tantalum pentoxide [Pmmn] / MACE-MPA-0 (machine-learned potential) (remark: doubtful) / average volume per atom 14.2 Å^3/atom; vs experiment: Ta2O5 (Pmmm): volume = 12.73 Å³/atom (diffraction)
Pb2HfNbO6 [P4/mmm] / GGA-PBEsol / average volume per atom 13.5 Å^3/atom
Mn6IrPd [P-6m2] / r²SCAN (remark: doubtful) / average volume per atom 11.5 Å^3/atom
Sc4InN5 [I4/m] / MACE-MPA-0 (machine-learned potential) / average volume per atom 11.7 Å^3/atom
Ge3SiO8 [P2/m] / MACE-MPA-0 (machine-learned potential) / average volume per atom 9.3 Å^3/atom
diniobium carbide [P-3m1] / GGA-PBE / average volume per atom 14.1 Å^3/atom
TiWO5 [Amm2], -0.8% uniaxial strain parallel to [010] / MACE-MPA-0 (machine-learned potential) / average volume per atom 13.5 Å^3/atom
half-Heusler TaFeSb, -1.5% uniaxial strain parallel to [110] / GGA-PBE / average volume per atom 17.5 Å^3/atom
Ca2ZnO3 [Immm], (001)-plane biaxial strain: +2.4% / PET-OMat-S (machine-learned potential) / average volume per atom 13.2 Å^3/atom
CrPb2O5 [C2/m], +1.6% uniaxial strain parallel to [100] / LDA / average volume per atom 15.3 Å^3/atom; vs experiment: unstrained CrPb2O5 (C2/m): volume = 16.09 Å³/atom (diffraction)
Ti2PtNiGe2 [P-4m2] / GGA-PBE / average volume per atom 16.5 Å^3/atom
Cd6SeSTe4 [P3], -1.2% uniaxial strain parallel to [1-100] / r²SCAN / average volume per atom 32.2 Å^3/atom
Ga3AlN2As2 [Cmm2] / MACE-MPA-0 (machine-learned potential) (remark: doubtful: it relaxed to a cell whose proportions differ from the given one's by over 8%) / average volume per atom 16.6 Å^3/atom
Ge3Si3N8 [R3], +1.5% uniaxial strain parallel to [0001] / GGA-PBEsol / average volume per atom 10.5 Å^3/atom
CaZrTa2O8 [C2] / GGA-PBEsol / average volume per atom 11.6 Å^3/atom
Ta3TiSi8 [C222], -1.2% uniaxial strain along [010] / MACE-MPA-0 (machine-learned potential) / average volume per atom 14.3 Å^3/atom
SnSiO4 [C222_1] / GGA-PBE / average volume per atom 17.4 Å^3/atom
TaWIr2 [P4/mmm] / GGA-PBEsol / average volume per atom 15.2 Å^3/atom
Li4CTe6O [P-62m] / GGA-PBE / average volume per atom 23.6 Å^3/atom
B2NP [Cm], -2.4% uniaxial strain parallel to [001] / r²SCAN+rVV10 / average volume per atom 9.5 Å^3/atom
PdAgAl4 [R-3m], at p = 7.5 GPa / GGA-PBE / average volume per atom 17.0 Å^3/atom
sanmartinite (zinc tungstate) / rVV10 / average volume per atom 11.4 Å^3/atom; vs experiment: volume = 11.07 Å³/atom (293 K, diffraction)
Fe5Co3 [Cmmm], (001)-plane biaxial strain: -0.75% / SevenNet-0 (machine-learned potential) (remark: doubtful: it relaxed to a cell whose proportions differ from the given one's by over 8%) / average volume per atom 11.1 Å^3/atom
HfSnO4 [Cmmm], (001)-plane biaxial strain: -0.5% / PET-OMat-S (machine-learned potential) / average volume per atom 12.6 Å^3/atom
Pt4Co2Ge3 [Amm2], (001)-plane biaxial strain: -1% / MACE-MPA-0 (machine-learned potential) / average volume per atom 14.3 Å^3/atom
t-hafnium oxide, (001)-plane biaxial strain: +1.5% / GGA-PBE / average volume per atom 11.6 Å^3/atom; vs experiment: unstrained HfO2 (P21/c): volume = 11.53 Å³/atom (diffraction)
WMoS4 [P-6m2], -2% uniaxial strain parallel to [11-20] / PBE+D3(BJ) / average volume per atom 17.1 Å^3/atom
PdNi [R-3m], (0001)-plane biaxial strain: -1% / LDA / average volume per atom 12.2 Å^3/atom
In2GaSb3 [P3m1] / r²SCAN / average volume per atom 33.1 Å^3/atom
lithium niobate [C2/m] / MACE-MPA-0 (machine-learned potential) / average volume per atom 12.7 Å^3/atom; vs experiment: LiNbO3 (R3c): volume = 10.62 Å³/atom (293 K, diffraction)
In3P2Sb [P3m1], (0001)-plane biaxial strain: +2% / PET-OMAD-S (machine-learned potential) / average volume per atom 29.0 Å^3/atom
chalcopyrite copper gallium sulfide / LDA / average volume per atom 17.9 Å^3/atom; vs experiment: volume = 18.75 Å³/atom (diffraction)